Calculated properties

| Crystal | Symmetry | System | Theory | Remark | Result | measured |
|---|---|---|---|---|---|---|
| Ag2AuCo | R3m | - | PBEsol | - | frequency of the lowest Γ-point optical mode (negative values denote imaginary frequencies) 52.77 cm-1 | - |
| CuLa3GeSe7 | P6_3 | - | PBEsol | - | highest zone-center phonon frequency of the computed cell 292.5 cm-1 | - |
| Pb3SnF4Br4 | Cm | uniaxial [010] strain of -0.8% | rVV10 | - | strain energy E_s 0.284 meV per atom; uniaxial stress (tension positive) -0.438 GPa | - |
| ErYC4 | Cmmm | keeping the LaYC4 lattice | HSE06 | - | mean density of states in a window of roughly ±0.2 eV centred on E_F 0.253 states/eV per atom; spin polarization ratio near the Fermi energy -4.18 %; largest local spin magnetic moment μ_spin 2.992 μB | - |
| magnesium gallium selenide | P-42m | - | GW (G0W0 from r2SCAN) | - | computed electronic band gap 2.72 eV | MgGa2Se4 (defect chalcopyrite-like, tetragonal, I-4): band gap = 2.96 eV (powder, 300 K, UV-Vis-NIR diffuse reflectance) |
| TiSi4C5 | Imm2 | - | r²SCAN | - | cell volume per atom 10.9 Å3/atom | - |
| ScNiAl2 | Cmcm | - | r²SCAN | without LO-TO splitting | maximum zone-center phonon frequency (no LO-TO splitting) 380 cm-1 | - |
| Ga3CuAs2Te2 | P-4m2 | - | rSCAN | doubtful: it includes the strain energy of another functional's geometry | formation enthalpy -0.39 eV/atom | - |
| SnPt2Ca | P4/mmm | - | PBEsol | - | formation enthalpy -0.65 eV/atom | - |
| W5Mo2 | R-3m | - | r²SCAN | - | e-ph resistivity at room temperature (I ∥ ab) 5.996 uOhm cm; phonon-induced electrical resistivity in the c direction at room temperature 5.528 uOhm cm; electron-phonon coupling parameter 0.288; conduction-electron mean free path at room temperature 16.29 nm | - |
| SrBaF2 | R-3m | - | PBEsol | - | B_0 37 GPa | - |
| BaZrO3 | I4/mcm | - | vdW-DF3-opt1 | - | cell volume per atom 14.7 Å3/atom | BaZrO3 (Pm-3m): volume = 14.73 Å³/atom (diffraction) |
| Pb4Mg2S3Se3 | C2/m | - | PBEsol | - | directionally averaged hole effective mass (harmonic mean) 0.230 mₑ | - |
| Ta4Ti | R-3m | (0001) biaxial strain, ε_∥ = -3.6%, ε_⊥ = 0 | r²SCAN | without LO-TO splitting | maximum zone-center phonon frequency (no LO-TO splitting) 218 cm-1 | - |
| PtBa2Se | P4/mmm | - | TASK | - | computed direct gap E_g,dir 2.276 eV | - |
| Ag2In2AuSb | R-3m | - | optB88-vdW | doubtful: it includes the strain energy of another functional's geometry | formation enthalpy 0.03 eV/atom | - |
| Rh2O3(II)-type indium sesquioxide | - | uniaxial [010] strain of -0.75% | CHGNet 0.3.0 (machine-learned potential) | - | cell volume per atom 12.8 Å3/atom | unstrained In2O3 (R-3c): volume = 12.61 Å³/atom (diffraction) |
| Mg2SrSi2 | I4/mmm | - | r²SCAN | - | formation enthalpy -0.38 eV/atom | - |
| scheelite-type calcium tungsten oxide | - | uniaxial [001] strain of -3% | OFR2 | - | computed direct gap E_g,dir 4.010 eV | - |
| Sn4SeTe7 | Cm | - | HSE06 | - | computed electronic band gap 0.00 eV | - |
| PtY | Pm-3m | - | WC | - | cell volume per atom 20.6 Å3/atom | - |
| cadmium hafnate | R-3 | (10-10) biaxial strain, ε_∥ = +2.4%, ε_⊥ = 0 | PBEsol | - | computed electronic band gap 2.66 eV | - |
| gold monochloride | I4_1/amd | (001) biaxial strain, ε_∥ = +3%, ε_⊥ = 0 | HSE06@PBE | - | computed direct gap E_g,dir 2.786 eV | - |
| Al4In2P5As | P3m1 | - | PET-OMAD-S (machine-learned potential) | without LO-TO splitting | maximum zone-center phonon frequency (no LO-TO splitting) 451 cm-1 | - |
| Sb2O2S | P2_1/m | - | r2SCAN+D3(BJ) | - | a 5.672 angstrom; unit cell dimension b 3.468 angstrom; unit cell dimension c 11.00 angstrom; theoretical density 4.804 g cm⁻³; avg. NN distance r_NN 2.092 angstrom; interaxial angle β in the conventional cell 100.8 deg | - |
| Cu4Pt5 | I4/mmm | - | HSE06 | - | formation enthalpy -0.14 eV/atom | - |
| copper(II) oxide | P4_2/mmc | keeping the PdO lattice | r²SCAN | - | avg. NN distance r_NN 2.034 angstrom; mean Cu-site bond distance (CN = 4) 2.034 angstrom | - |
| LuSrO4 | Cm | - | r²SCAN | - | B_0 92 GPa | - |
| CdPb2S3 | Immm | +4.5% biaxial strain parallel to (001) | SG4 | - | frequency of the lowest Γ-point optical mode (negative values denote imaginary frequencies) -84.93 cm-1 | - |
| MoTa5 | Cmmm | - | EAM (force field) | - | elastic-constant Debye temperature T_D 277.3 K | - |
| Ca2OBrI | C2/m | - | HSE06 | - | computed direct gap E_g,dir 5.074 eV | - |
| HgLiBr3 | C2/m | - | LDA | - | formation enthalpy -1.11 eV/atom | - |